Calculated properties

Compound & Symmetry & Case & Method & Remark & Result & measured \\
\hline
LaYCu2Sb4 & P4mm & -2.4% uniaxial strain along [100] & r2SCAN+rVV10 & - & density of states within about 0.2 eV of the Fermi level 0.236 states/eV per atom & - \\
rhombohedral SbFeO₃ & R3m & -1.5% [0001] uniaxial strain & PBE & - & hole mass (harmonic mean over directions) 1.693 m_e; largest spin moment on one atom 3.726 μB; energy relative to the unstrained cell 1.083 meV/atom; uniaxial stress, positive in tension -1.528 GPa & - \\
trigonal In₃GaN₃As & P3m1 & +1% (11-20) biaxial strain & PBEsol & - & strain normal to the (11-20) plane -1.227 % & - \\
cubic MgZnAl₄O₈ & F-43m & +3.6% (001) biaxial strain & rigid-ion Morse (force field) & - & volume 10 Å³/atom & - \\
BaSrTi2O6 & Pm & -1.2% biaxial strain in the (001) plane & r2SCAN & - & hole mass (harmonic mean over directions) 1.287 m_e & - \\
cubic germanium monosulfide & Fm-3m & - & PBEsol & - & formation energy -0.3 eV/atom & GeS (Pnma): formation enthalpy = -69 kJ/mol (298 K) \\
Hf3Zr3SiC2N3 & Cm & +0.8% biaxial strain in the (001) plane & PBEsol & - & volume 13 Å³/atom & - \\
hexagonal Y₂ScAlO₆ & P-6m2 & +1% (0001) biaxial strain & PBE & - & energy relative to the unstrained cell 1.825 meV/atom; mean in-plane stress, positive in tension 2.326 GPa & - \\
SnSiO4 & Pc & +1% biaxial strain in the (001) plane & PBEsol & - & volume 15 Å³/atom & - \\
B1 gallium(III) nitride & - & -1.5% (001) biaxial strain & PBE & - & volume 10 Å³/atom & unstrained GaN (P63mc): volume = 11.52 Å³/atom (diffraction) \\
CuPt-ordered InP₀.₅As₀.₅ & - & - & LAK & - & calculated band gap 1.0 eV & - \\
rhombohedral B₅N₄P & R3m & -3% (0001) biaxial strain & PBE & - & lattice constant a 2.601 Å; lattice constant c 34.13 Å; density 3.514 g/cm³; mean distance to the nearest neighbour 1.594 Å; shortest distance from N to its first shell of neighbours 1.542 Å; longest distance from N to its first shell of neighbours 1.589 Å & - \\
monoclinic In₃Cu₅O₄ & C2/m & - & PBE & - & formation energy -0.4 eV/atom & - \\
nitratine (sodium nitrate) & R-3c & +0.75% (0001) biaxial strain & RPBE & - & calculated smallest direct gap 3.331 eV & - \\
tetragonal BaFeHfO₄ & I4mm & - & PBEsol & - & volume 13 Å³/atom & - \\
B1 zinc sulphide & - & - & optB88-vdW & - & volume 17 Å³/atom & ZnS (10-layer polytype, P63mc): volume = 19.76 Å³/atom (diffraction) \\
cubic In (indium) & Pm-3m & - & PBE & - & volume 29 Å³/atom & In (I4/mmm): volume = 25.49 Å³/atom (diffraction) \\
orthorhombic Ag₁₂Sn₃Sb & Pmm2 & +1.5% strain along [100], no Poisson relaxation & PBEsol & - & mean distance to the nearest neighbour 2.929 Å; shortest distance from Sb to its first shell of neighbours 2.979 Å; longest distance from Sb to its first shell of neighbours 3.015 Å & - \\
hexagonal BaSr₂Cl₆ & P-6 & -4.5% (0001) biaxial strain & PBE & - & calculated smallest direct gap 4.985 eV & - \\
monoclinic Li₂ScBiS₄ & C2/m & - & vdW-DF & - & volume 21 Å³/atom & - \\
orthorhombic Sr₂ZnS₃ & Pnma & +2.4% (001) biaxial strain & PBE & - & lattice constant a 8.741 Å; lattice constant b 4.192 Å; lattice constant c 16.22 Å; density 3.764 g/cm³; mean distance to the nearest neighbour 2.584 Å; shortest distance from S to its first shell of neighbours 2.335 Å & Sr2ZnS3 (Pnma): a = 8.458, b = 4.069, c = 16.401 Å (powder, on the paper's own axes) \\
orthorhombic FeSb₂ (iron diantimonide) & Fmmm & - & LDA (VWN) & not the ground state & net magnetic moment 0.0 μB/atom & - \\
orthorhombic W₂Ni₃Co₃ & Amm2 & in the W₂Rh₃Co₃ lattice & PBEsol & - & net magnetic moment 0.0 μB/atom & - \\
orthorhombic CuGaSeTe & I2₁2₁2₁ & +1% (001) biaxial strain & PET-MAD-S 1.6 (machine-learned potential) & - & lowest optical phonon at the zone centre (negative if imaginary) 57.03 cm⁻¹ & - \\